Calculated properties

The (0001) surface of AgCu3O2 [R-3m] (6.1 Å film) was studied in PBEsol+U+D3, where its surface formation energy equals 0.93 J/m^2. Within GGA-PBEsol, the (110) ordered Sc₀.₅In₀.₅N surface [P4/mmm] (thickness t = 4.6 Å) is found to have an ionization potential of 3.88 eV. BaSrZrTiO₆ [F4̄3m] was studied in DFT-LDA (remark: doubtful: the cell and its end members may not have kept one structure), where its energy relative to the composition-weighted average of Ba₂ZrTiO₆ and Sr₂ZrTiO₆ in their Fm3̄m forms equals 5.249 meV per atom. the (010) Si₂P₂O surface [Cmc2₁] (thickness t = 6.4 Å) was studied in PBE0@PBE, where its CBM depth below vacuum equals 3.62 eV. Within HSE06@PBE, a neutral Zr-on-Hf antisite in Hf2ZrS6 [R-3] (36-atom cell) is found to have a calculated largest E_g near the Fermi energy of 1.705 eV and a calculated highest occupied to lowest unoccupied eigenvalue gap of 1.705 eV. Within PET-MAD-S 1.6 (machine-learned potential), a 2D sheet of Sn₄Pb₃GeSe₈ is found to have an E_f of -0.41 eV/atom. Within PBE+D3(BJ), ZrCl4 [P2/c] is found to have a density ρ of 2.809 g cm⁻³, a mean distance to the closest neighbouring atom of 2.395 Å, a length of lattice vector a of 6.324 Å, a b lattice parameter of 7.407 Å, a c-axis length of 6.208 Å and a β (conventional cell) of 108.6 deg. In experiments on it, the density is 2.8 g/cm³ (specific gravity) and a = 6.361, b = 7.407, c = 6.256 Å (X-ray diffraction, on the paper's own axes). Within GGA-PBEsol, the (001) Ni₃Al₄ surface [C2/m] (thickness t = 9.1 Å) (remark: doubtful: it includes the strain energy of another functional's geometry) is found to have a surface formation energy of 1.76 J/m^2.